DFT-PBEsol predicts that trigonal Cd₂SrAs₂ [P-3m1] (under uniaxial strain of +1% in the [1-100] direction) (remark: without LO-TO splitting) has a highest phonon wavenumber at q = 0 (without LO–TO splitting) of 168 cm⁻¹.
PBE0@PBE gives triclinic Cd₃Br₄Cl₂ [P-1] (-1.2% equibiaxial strain in (100)) a calculated energy band gap of 4.83 eV.
In experiments on Na3MnCPO7 (P21/m), a = 8.986, b = 6.736, c = 5.16 Å (300 K, powder X-ray diffraction, on the paper's own axes). In experiments on unstrained Na3MnCPO7 (sidorenkite, P21/m), the density is 2.98 g/cm³ (single crystal, calculated from X-ray cell). DFT-PBEsol gives Na3MnCPO7 [P21/m] (+2% uniaxial strain along [001]) a cell length a of 5.112 angstrom, a b lattice parameter of 6.658 angstrom, a c of 9.151 angstrom, a density ρ of 2.974 g cm⁻³, a mean distance to the closest neighbouring atom of 1.699 angstrom and a shortest center-to-vertex distance in the P coordination polyhedron of 1.548 angstrom.
DFT-PBE gives monoclinic Ni₂CoCrB₄ [Pm] (-1.5% equibiaxial strain in (001)) a largest Cr–ligand distance in the first coordination shell of 2.154 angstrom and a strain along the (001) plane normal of 1.881 %.
revPBE predicts that a nanosheet of SnZrSe₄ (in-plane strain: -0.75%, biaxial) has an energy relative to the unstrained structure of 1.058 meV per atom and an average in-plane stress (tensile positive) of -0.527 N/m.
DFT (LDA) predicts that orthorhombic Zr₂PbBaO₆ [Pmm2] has a volume of 14.3 A^3/atom.
In the lab, ZrSiO4 (phase not stated) shows a formation enthalpy of -2033.4 kJ/mol (298 K). MACE-MPA-0+D3(BJ) (machine-learned potential) gives monoclinic ZrSiO₄ [C2] a formation energy of -3.05 eV per atom.
When unstrained Cs6OCl4 (R-3c) is measured, the volume is 38.18 Å³/atom (diffraction). DFT-PBE gives rhombohedral Cs₆OCl₄ [R-3c] (+1% equibiaxial strain in (0001)) a volume of 41.6 A^3/atom.
r2SCAN+rVV10 gives a nanosheet of MoWS₃Se (remark: doubtful) an ionization potential of 6.06 eV.
DFT-PBEsol gives cubic Cd₃Y [Fm-3m] (remark: without LO-TO splitting) a highest phonon wavenumber at q = 0 (without LO–TO splitting) of 161 cm⁻¹.
PBE+U gives monoclinic AlScCu₂O₄ [C2/m] (remark: doubtful) a harmonic mean of the directional hole effective masses of 3.810 mₑ.
revPBE gives monoclinic GeSi₂N₄ [Pm] a calculated energy band gap of 3.67 eV.
DFT-PBEsol predicts that Be2Mn [P63/mmc] (-0.8% biaxial strain in the (0001) plane) has a strain along the (0001) plane normal of 0.329 %.
DFT-r2SCAN predicts that cubic Bi₂Na [Fd-3m] has a formation energy of -0.14 eV per atom.
SevenNet-0 (machine-learned potential) gives orthorhombic Co₅Ir [Amm2] (at 6 gigapascals) a volume of 11.1 A^3/atom.
DFT-PBEsol gives rhombohedral ZnGeSe₂ [R-3m] a density ρ of 6.196 g cm⁻³, a mean distance to the closest neighbouring atom of 2.680 angstrom, a cell length a of 3.847 angstrom, a c of 18.57 angstrom and an average distance from the Se site to its 6 nearest neighbors of 2.708 angstrom.
SCAN gives rhombohedral HfZnO₃ [R3c] a calculated energy band gap of 4.19 eV.
DFT (LDA) predicts that monoclinic Zn₅MgO₆ [Cm] (-1.6% equibiaxial strain in (001)) has a volume of 11.4 A^3/atom.
As measured, PdCo (Fm-3m) at ambient pressure has a saturation moment per atom of 1.16 μB (extrapolated to 0 K and infinite field, magnetic induction). DFT-r2SCAN predicts that rhombohedral PdCo [R-3m] (at 1.5 gigapascals) has a net spin moment of 1.10 μB/atom.
SCAN gives cubic SnAgCu₂ [Fm-3m] a DOS near EF (about ±0.2 eV) of 0.209 states/eV per atom and a ⟨vF⟩ of 12.83 10⁵ m/s.
DFT-PBEsol predicts that In2PSb [P3m1] has a cell length a of 4.368 angstrom, a c of 7.220 angstrom, a density ρ of 5.322 g cm⁻³ and a mean distance to the closest neighbouring atom of 2.622 angstrom.
SevenNet-l3i5 (machine-learned potential) predicts that GaSbSeTe2 [R3m] (remark: doubtful: it includes the strain energy of another functional's geometry) has a formation energy of -0.20 eV per atom.
As measured, GaP (F-43m) has a volume of 20.24 Å³/atom (diffraction). PBE+D3(BJ) gives wurtzite GaP a volume of 20.7 A^3/atom.
PBE0 predicts that Zn2Mn3O8 [C2/m] has a highest spin magnetic moment among all atomic sites of 2.985 μB.